| Crystal | Space group | Case | Theory | Result | lab value |
|---|---|---|---|---|---|
| Li2CuAs | #194 | - | HSE06 | near-Fermi-level density of states (DOS, window half-width ≈ 0.2 eV) 0.048 states/eV per atom | - |
| FeB | Cmcm | -1.2% biaxial strain in the (001) plane | r²SCAN | near-Fermi-level density of states (DOS, window half-width ≈ 0.2 eV) 0.471 states/eV per atom; mean Fermi speed 3.930 10⁵ m/s; spin polarization near E_F -48.41 %; largest on-site spin moment 1.991 μB; E_strained − E_unstrained 3.800 meV/atom; mean biaxial stress (tension positive) -6.176 GPa | unstrained FeB (Pnma): ordered moment = 1.1 μB (for Fe, 4 K, magnetisation) |
| MgZrNi4 | #216 | - | vdW-DF-C09 | near-Fermi-level density of states (DOS, window half-width ≈ 0.2 eV) 0.587 states/eV per atom | - |
| CuAl5 | C2/m | - | WC | near-Fermi-level density of states (DOS, window half-width ≈ 0.2 eV) 0.372 states/eV per atom | - |
| L12 TiPd3 | - | -1% biaxial strain in the (001) plane | rVV10 | near-Fermi-level density of states (DOS, window half-width ≈ 0.2 eV) 0.699 states/eV per atom; mean Fermi speed 1.872 10⁵ m/s; E_strained − E_unstrained 2.796 meV/atom; mean biaxial stress (tension positive) -2.596 GPa | - |
| LuCoPO | #129 | -1.5% biaxial strain in the (001) plane | PBEsol | near-Fermi-level density of states (DOS, window half-width ≈ 0.2 eV) 0.351 states/eV per atom; spin polarization near E_F 33.09 %; largest on-site spin moment 0.359 μB; E_strained − E_unstrained 5.040 meV/atom; mean biaxial stress (tension positive) -3.996 GPa | - |
| Pt5GaP | P4/mmm | on the lattice of Pt5SnP | r²SCAN | near-Fermi-level density of states (DOS, window half-width ≈ 0.2 eV) 0.179 states/eV per atom | - |
| MgZn8 | #139 | - | LDA | near-Fermi-level density of states (DOS, window half-width ≈ 0.2 eV) 0.301 states/eV per atom | - |
| Co2AlGe | P4/mmm | - | HSE06 | near-Fermi-level density of states (DOS, window half-width ≈ 0.2 eV) 0.207 states/eV per atom; spin polarization near E_F 8.64 %; isotropic shear modulus μ (Hill approximation) 88.14 GPa; Young's modulus (Voigt–Reuss–Hill average) 227.1 GPa; elastic stiffness coefficient c11 303.2 GPa; elastic stiffness coefficient c12 117.3 GPa | - |
| Cd2PtAg | P4/mmm | - | LAK | near-Fermi-level density of states (DOS, window half-width ≈ 0.2 eV) 0.317 states/eV per atom | - |
| Al2Ir | #47 | - | HSE06 | near-Fermi-level density of states (DOS, window half-width ≈ 0.2 eV) 0.224 states/eV per atom | - |
| YTi2Ge2 | #139 | - | rSCAN | near-Fermi-level density of states (DOS, window half-width ≈ 0.2 eV) 0.868 states/eV per atom | - |